First-principles data

Ag2ZrWO6 (R-3)
functional: GGA-PBEsol
density: 7.989 g/cm³
mean distance to the nearest neighbour: 2.027 Å
lattice constant a: 5.498 Å
lattice constant c: 13.98 Å
mean distance from the Ag site to its first shell of neighbours: 2.489 Å

hexagonal ScMn$_6$Sn$_6$ (P6/mmm, hexagonal), AFM, alternating (10$\bar{1}$1) planes
functional: GGA-PBEsol
density: 8.248 g/cm³
mean distance to the nearest neighbour: 2.712 Å

GaInP2 (P3m1)
functional: GGA-PBEsol
density: 4.503 g/cm³
mean distance to the nearest neighbour: 2.407 Å
lattice constant a: 3.989 Å
lattice constant c: 6.597 Å
mean distance from the P site to its 4 nearest neighbours: 2.455 Å

tetragonal Ca$_3$LaPb$_8$ (P$\bar{4}$m2, tetragonal)
functional: r²SCAN
density: 7.875 g/cm³
mean distance to the nearest neighbour: 3.158 Å
lattice constant a: 4.477 Å
lattice constant c: 20.17 Å
mean distance from the Pb site to its 3 nearest neighbours: 3.013 Å

CSi7 (P3m1)
functional: r²SCAN
density: 2.456 g/cm³
mean distance to the nearest neighbour: 2.181 Å
lattice constant a: 3.661 Å
lattice constant c: 12.15 Å
mean distance from the C site to its 4 nearest neighbours: 2.119 Å

rhombohedral TaNb$_2$WB$_4$ (R3m, rhombohedral)
functional: GGA-PBE
density: 10.34 g/cm³
mean distance to the nearest neighbour: 2.278 Å
lattice constant a: 3.229 Å
lattice constant c: 31.69 Å
mean distance from the B site to its 6 nearest neighbours: 2.284 Å

L12 Au$_3$Ag (Pm$\bar{3}$m, cubic)
functional: GGA-PBEsol
density: 17.21 g/cm³
mean distance to the nearest neighbour: 2.878 Å
lattice constant a: 4.070 Å
mean distance from the Ag site to its 12 nearest neighbours: 2.878 Å

orthorhombic Cr$_3$Ge (Cmmm, orthorhombic)
functional: GGA-PBEsol
density: 7.886 g/cm³
mean distance to the nearest neighbour: 2.409 Å
lattice constant a: 2.948 Å
lattice constant b: 4.218 Å
lattice constant c: 7.743 Å
shortest distance from Cr to another atom: 2.385 Å
experiment: Cr3Ge (cubic, Pm-3n): density 7.68 g/cm³

PbZn2S2Se (P3m1)
functional: GGA-PBE
density: 5.155 g/cm³
mean distance to the nearest neighbour: 2.479 Å
lattice constant a: 4.023 Å
lattice constant c: 11.05 Å
mean distance from the Zn site to its 4 nearest neighbours: 2.445 Å

GeO2 (P41212)
functional: DFT-LDA
density: 4.213 g/cm³
lattice constant c: 7.073 Å
shortest distance from Ge to another atom: 1.746 Å
experiment: a = 4.99, c = 7.06 Å (α-cristobalite type); GeO2 (amorphous, vitreous): density 3.637 g/cm³ (298 K)

RuNi (R-3m)
functional: GGA-PBEsol
density: 11.03 g/cm³
mean distance to the nearest neighbour: 2.557 Å
lattice constant a: 2.587 Å
lattice constant c: 12.45 Å
mean distance from the Ru site to its 12 nearest neighbours: 2.572 Å

beta-CoGa
functional: GGA-PBEsol
density: 9.328 g/cm³
mean distance to the nearest neighbour: 2.459 Å
lattice constant a: 2.840 Å
mean distance from the Ga site to its 8 nearest neighbours: 2.459 Å
experiment: a = 2.875 Å (B2)

tetragonal WNbCN (P4/mmm, tetragonal)
functional: GGA-PBEsol
density: 12.04 g/cm³
mean distance to the nearest neighbour: 2.172 Å
lattice constant a: 3.100 Å
lattice constant c: 4.344 Å
mean distance from the W site to its 6 nearest neighbours: 2.185 Å

TiWNb5Ru7 (Amm2)
functional: GGA-PBE
density: 10.57 g/cm³
mean distance to the nearest neighbour: 2.646 Å
lattice constant a: 3.046 Å
lattice constant b: 4.460 Å
lattice constant c: 32.46 Å
mean distance from the W site to its 8 nearest neighbours: 2.655 Å

trigonal Ta$_2$Re$_2$S$_7$Se (P3m1, trigonal)
functional: PBE+D3(BJ)
density: 7.918 g/cm³
mean distance to the nearest neighbour: 2.436 Å
lattice constant a: 3.260 Å
lattice constant c: 23.64 Å
mean distance from the Re site to its 6 nearest neighbours: 2.430 Å

tetragonal Sr$_4$As$_2$O (I4/mmm, tetragonal)
functional: r²SCAN
density: 4.442 g/cm³
mean distance to the nearest neighbour: 2.743 Å
lattice constant a: 4.857 Å
lattice constant c: 16.36 Å
mean distance from the As site to its 9 nearest neighbours: 3.361 Å
experiment: a = 4.831 Å

cubic CaMgPt$_6$O$_8$ (Pm$\bar{3}$, cubic), +2% (110) biaxial strain
functional: GGA-PBE
density: 11.33 g/cm³
mean distance to the nearest neighbour: 2.106 Å
shortest distance from Ca to its first shell of neighbours: 2.543 Å
longest distance from Ca to its first shell of neighbours: 2.727 Å
strain normal to the (110) plane: -2.666 %

orthorhombic CrFeB (Fmmm, orthorhombic)
functional: GGA-PBE
density: 7.283 g/cm³
mean distance to the nearest neighbour: 2.145 Å
lattice constant a: 4.187 Å
lattice constant b: 7.057 Å
lattice constant c: 7.325 Å
mean distance from the Cr site to its 15 nearest neighbours: 2.494 Å

tetragonal WGe$_2$ (I4/mmm, tetragonal)
functional: GGA-PBE
density: 11.79 g/cm³
mean distance to the nearest neighbour: 2.704 Å
lattice constant a: 3.344 Å
lattice constant c: 8.294 Å
mean distance from the Ge site to its 10 nearest neighbours: 2.748 Å
experiment: density 12.1 g/cm³ (MoSi2 type, X-ray density, Ge-rich limit of homogeneity range, X-ray powder diffraction), a = 3.32, c = 8.192 Å (MoSi2 type, Ge-rich limit of homogeneity range, quenched from 77 kbar synthesis, X-ray powder diffraction)

ScB3N4 (Pmm2)
functional: PBE+D3(BJ)
density: 2.769 g/cm³
mean distance to the nearest neighbour: 1.498 Å
lattice constant a: 2.634 Å
lattice constant b: 5.453 Å
lattice constant c: 5.572 Å
mean distance from the Sc site to its 3 nearest neighbours: 1.961 Å

orthorhombic LiBF$_4$ (Cmcm, orthorhombic)
functional: GGA-PBEsol
density: 2.357 g/cm³
mean distance to the nearest neighbour: 1.496 Å
lattice constant a: 6.206 Å
lattice constant b: 7.092 Å
lattice constant c: 6.000 Å
mean distance from the Li site to its 8 nearest neighbours: 2.303 Å
experiment: LiBF4 (orthorhombic): density 1.967 g/cm³

hexagonal GaN (P6$_3$/mmc, hexagonal)
functional: GGA-PBE
density: 6.974 g/cm³
mean distance to the nearest neighbour: 2.153 Å
lattice constant a: 3.006 Å
lattice constant c: 5.097 Å
shortest distance from Ga to another atom: 2.153 Å
experiment: GaN (zincblende, wurtzite): density 6.1 g/cm³ (300 K)

cubic Sc$_6$InSnC$_2$ (Fm$\bar{3}$m, cubic), -1% uniaxial strain parallel to [110]
functional: GGA-PBE
density: 4.721 g/cm³
mean distance to the nearest neighbour: 2.445 Å
shortest distance from Sc to its first shell of neighbours: 2.259 Å
longest distance from Sc to its first shell of neighbours: 2.271 Å
mean transverse strain: 0.184 %

tetragonal BaIn$_2$Si$_2$ (P4mm, tetragonal)
functional: GGA-PBEsol
density: 4.552 g/cm³
mean distance to the nearest neighbour: 2.853 Å
lattice constant a: 4.469 Å
lattice constant c: 7.730 Å
mean distance from the Ba site to its 9 nearest neighbours: 3.489 Å